Simulation summary

Task: estimate the PET-MAD-S 1.6 (machine-learned potential) result for AgInTe2 (space group I-42d, #122).
Answer: volume 34.0 Å³ per atom
As measured, it has a volume of 33.02 Å³/atom (diffraction).

Task: estimate the PET-MAD-S 1.6 (machine-learned potential) result for VTaNb2N4 (space group P3m1, #156).
Answer: lowest optical phonon at the zone centre (negative if imaginary) 114.5 cm⁻¹

Task: estimate the rev-vdW-DF2 result for TiTaSe4 (space group P-3m1, #164).
Answer: volume 21.6 Å³ per atom

Q: What does DFT-PBE give for MoCoNiSi6 (space group I4mm, #107)?
A: The energy of formation is -0.29 eV per atom.

Q: What does DFT-r2SCAN give for Nb5O12 (space group C2)?
A: The density of states within about 0.4 eV of the Fermi level is 0.262 states/eV per atom.

Q: What does DFT-PBEsol give for GePbO2 (space group P4mm, #99) (at 3 GPa)?
A: The density is 8.632 g/cm³, the mean distance to the nearest neighbour is 2.112 Å and the mean distance from the Ge site to its 4 nearest neighbours is 2.038 Å.

Task: estimate the PET-OMat-S+D3(BJ) (machine-learned potential) result for Al5P3As2 (space group I-4m2, #119) (-2.25% biaxial strain in the (110) plane).
Answer: energy relative to the unstrained cell 8.192 meV/atom and mean in-plane stress, positive in tension -2.813 GPa

Q: What does DFT-PBEsol give for Sn2SSe (space group R-3m, #166) (-0.5% biaxial strain in the (11-20) plane)?
A: The lowest optical phonon at the zone centre (negative if imaginary) is 33.85 cm⁻¹.

Task: estimate the vdW-DF-C09 result for B2NSb (space group P-6m2, #187).
Answer: lowest optical phonon at the zone centre (negative if imaginary) -362.8 cm⁻¹

Task: estimate the DFT-PBE result for Ga2AsBi (space group R3m, #160) (remark: doubtful: it includes the strain energy of another functional's geometry).
Answer: energy relative to the P3m1 structure -16.18 meV/atom

Task: estimate the DFT-PBEsol result for Ti2Nb2CN3 (space group Pmmm, #47) (+2% biaxial strain in the (100) plane, other dimensions held).
Answer: energy relative to the unstrained cell 16.88 meV/atom and mean in-plane stress, positive in tension 13.56 GPa

Task: estimate the GW (G₀W₀@PBE) result for rhombohedral BaTiO3.
Answer: calculated band gap 3.91 eV
In the lab, BaTiO3 (P4mm) shows a band gap of 3.3 eV (n-type).

Task: estimate the HSEsol+SOC result for GaAlSb2 (space group P3m1).
Answer: calculated band gap 0.58 eV

Q: What does GFN1-xTB (tight binding) give for 33R-SiC (space group R3m, #160) (+1.5% uniaxial strain along [11-20])?
A: The calculated smallest direct gap is 3.033 eV.
In the lab, unstrained SiC (cubic, F-43m) shows a smallest direct gap of 6.0 eV (300 K).

Task: estimate the DFT-r2SCAN result for rutile GeO2.
Answer: calculated band gap 2.40 eV
In the lab, GeO2 (P42/mnm) shows a band gap of 4.68 eV (rutile).

Task: estimate the MACE-MPA-0+D3(BJ) (machine-learned potential) result for In3GaP4 (space group P-43m, #215) (-3% uniaxial strain along [110]).
Answer: energy relative to the unstrained cell 6.511 meV/atom and uniaxial stress, positive in tension -2.875 GPa

Q: What does SevenNet-l3i5 (machine-learned potential) give for Al2AsSb (space group P3m1, #156)?
A: The shear modulus (Hill average) is 23.19 GPa, the Young's modulus (Hill average) is 60.90 GPa, the elastic constant C11 is 84.71 GPa, the elastic constant C12 is 37.11 GPa, the elastic constant C13 is 36.94 GPa and the elastic constant C33 is 98.07 GPa.

Q: What does HSE06@PBE give for BaTeSe (space group Fmmm, #69) (-1% biaxial strain in the (010) plane)?
A: The calculated smallest direct gap is 1.947 eV.

Q: What does rSCAN give for an ultrathin sheet of CaI2?
A: The mean electron mass is 0.65 electron masses.

Task: estimate the GW (G₀W₀@LDA) result for perovskite KMgF3 (space group Pm-3m).
Answer: calculated band gap 11.65 eV

Q: What does DFT-r2SCAN give for Hf3Sn3N8 (space group P-6, #174)?
A: The elastic constant C33 is 265.5 GPa and the elastic constant C44 is 33.61 GPa.

Q: What does MACE-MPA-0 (machine-learned potential) give for KAlZr2O6 (space group Fm-3m, #225) (remark: without LO-TO splitting)?
A: The top optical phonon is 805 cm⁻¹.

Task: estimate the PBE+D3 result for CsBaI3 (space group Pm-3m).
Answer: energy of formation -1.95 eV per atom

Q: What does GFN1-xTB (tight binding) give for GeSi4C5 (space group I-4, #82) (-2% uniaxial strain along [110])?
A: The mean electron mass is 0.42 electron masses.

Task: estimate the DFT-r2SCAN result for W3CrO12 (space group Cm) (at 5 GPa).
Answer: lattice constant a 10.50 Å, lattice constant b 10.54 Å, lattice constant c 3.845 Å, density 6.207 g/cm³, mean distance to the nearest neighbour 1.755 Å and mean distance from the Cr site to its 6 nearest neighbours 1.863 Å

Task: estimate the DFT-PBEsol result for B3NP2 (space group Imm2, #44).
Answer: hole mass (harmonic mean over directions) 0.282 m_e, shear modulus (Hill average) 190.1 GPa, Young's modulus (Hill average) 436.9 GPa, Poisson's ratio (Hill average) 0.149 and Vickers hardness (empirical estimate) 28.70 GPa

Q: What does DFT-PBEsol give for AuCu3Sn4 (space group C2/m, #12) (-1.5% biaxial strain in the (001) plane)?
A: The density of states within about 0.2 eV of the Fermi level is 0.310 states/eV per atom and the energy relative to the unstrained cell is 4.497 meV/atom.

Task: estimate the WC result for TaSbSe5 (space group I4mm).
Answer: calculated band gap 0.00 eV

Q: What does DFT-PBEsol give for Ba2ZrSnO6 (space group P4/mmm) (P4/mmm order with 67% unlike pairs)?
A: The energy relative to the I4/m order is 8.076 meV/atom.

Task: estimate the DFT-PBE result for Ag2MnSnS4 (space group I-42m).
Answer: volume 24.4 Å³ per atom

Q: What does DFT-PBEsol give for TlGaSeTe (space group Fmmm, #69) (-1.6% uniaxial strain along [100])?
A: The energy relative to the unstrained cell is 1.636 meV/atom and the uniaxial stress, positive in tension is -1.149 GPa.

Q: What does rVV10 give for InGa3Te4 (space group P3m1, #156) (remark: doubtful: the cell may not be fully relaxed)?
A: The lattice constant c is 16.92 Å and the shortest distance from In to its first shell of neighbours is 2.660 Å.